Crystal	Space group	Case	Functional	Ionization potential [eV]	experimental value
GaS	No. 166	2D form, 4 layers thick	PBE+D3(BJ)	5.67	GaS (P63/mmc): ionisation energy 6.5 eV (ultraviolet photoemission in ultrahigh vacuum)